Compound & Symmetry & Case & Method & Mean atomic volume [Å³/atom] & experiment \\
\hline
MnFeGe4 & I422, #97 & (100)-plane biaxial strain: +2% & SevenNet-l3i5 (machine-learned potential) & 14.8 & - \\
trigonal Te & P3221 & - & revPBE+D3(BJ) & 31.6 & volume = 34.00 Å³/atom (diffraction) \\
L12 Pd3Sn & - & - & PBEsol & 15.7 & volume = 15.61 Å³/atom (diffraction) \\
Ca2GeO4 & P21/c & - & PBEsol & 14.1 & Ca2GeO4 (Pnma): volume = 14.46 Å³/atom (295 K, diffraction) \\